Calculated properties

tetragonal Y5TlTe4 [I4/m, #87] was studied in r²SCAN, where its calculated electronic band gap equals 0.00 eV.
Within r2SCAN+rVV10, rhombohedral Sn4LiS8 [R-3m, #166] is found to have a calculated electronic band gap of 0.00 eV.
tetragonal CdBeGe2P4 [I-4, #82] was studied in HSE06, where its calculated electronic band gap equals 1.74 eV.
Within r²SCAN, orthorhombic Zr4SiN2 [Cmcm, #63] is found to have a calculated electronic band gap of 0.00 eV.
In experiments on InCuSe2 (I-42d), the band gap is 1.02 eV (chalcopyrite, approximate). alpha-InCuSe2 was studied in HSE06, where its calculated electronic band gap equals 0.77 eV.
rhombohedral In4Se3S [R3m, #160] was studied in HSE06, where its calculated electronic band gap equals 1.28 eV.
Within HSE06, Cs2NbF6 [P-3m1] is found to have a calculated electronic band gap of 2.39 eV.
Within r²SCAN, monoclinic TlUO8HSe2 [P21/c, #14] is found to have a calculated electronic band gap of 2.42 eV.
In the lab, AgGaTe2 (I-42d) shows a band gap of 1.32 eV (chalcopyrite, 298 K, direct). Within evGW0, AgGaTe2 [I-42d] is found to have a calculated electronic band gap of 1.35 eV.
Within DD-r2SCANH, monoclinic Ca3NaSi2N5 [C2/c, #15] is found to have a calculated electronic band gap of 4.49 eV.
orthorhombic SnCdAsP [I212121, #24] was studied in r²SCAN, where its calculated electronic band gap equals 0.36 eV.
Within r2SCAN+rVV10, orthorhombic Sc4GeTe4 [Ibam, #72] is found to have a calculated electronic band gap of 0.00 eV.
ZnBe3Te4 [P-43m] was studied in DD-RSH-CAM with spin-orbit coupling, where its calculated electronic band gap equals 2.70 eV.
orthorhombic Al2PbO4 [Ama2, #40] was studied in r2SCAN0, where its calculated electronic band gap equals 6.32 eV.
When CaF2 (Fm-3m) is measured, the band gap is 12.0 eV. Ni2In-type CaF2 was studied in HSE06, where its calculated electronic band gap equals 8.41 eV.
CeTh3O8 [R-3m] was studied in r2SCAN+rVV10, where its calculated electronic band gap equals 2.24 eV.
ZnSnSbP [Cc] was studied in HSE06, where its calculated electronic band gap equals 0.92 eV.
When SrP2O6 (amorphous) is measured, the optical gap is 6.8 eV (metaphosphate glass, thin sample, edge at 180 nm, VUV transmission edge). Within an optimally tuned hybrid with spin-orbit coupling, SrP2O6 [P21/c] is found to have a calculated electronic band gap of 9.77 eV.
Experiment gives AlGaCu2Te4 (alloy, I-42d) a band gap of 1.65 eV (film, optical absorption). Within r2SCAN+rVV10, tetragonal AlGaCu2Te4 [I-4, #82] is found to have a calculated electronic band gap of 0.96 eV.
MnMo2S4 [C2/m] was studied in HSE06, where its calculated electronic band gap equals 1.09 eV.
monoclinic Nb2O13Se4 [Pc, #7] was studied in DD-r2SCANH with spin-orbit coupling, where its calculated electronic band gap equals 4.50 eV.
Within r2SCAN+rVV10, orthorhombic HgTmCsS3 [Cmcm, #63] (remark: 4f levels left out) is found to have a calculated electronic band gap of 2.44 eV.
Within HSE06, tetragonal Hg2SiSe4 [I-42m, #121] is found to have a calculated electronic band gap of 1.56 eV.
In the lab, Ti2Sr3O7 (I4/mmm) shows a band gap of 3.44 eV (powder, 295 K, diffuse reflectance). Within DD-r2SCANH with spin-orbit coupling, Ruddlesden–Popper Ti2Sr3O7 [I4/mmm, #139] is found to have a calculated electronic band gap of 4.08 eV.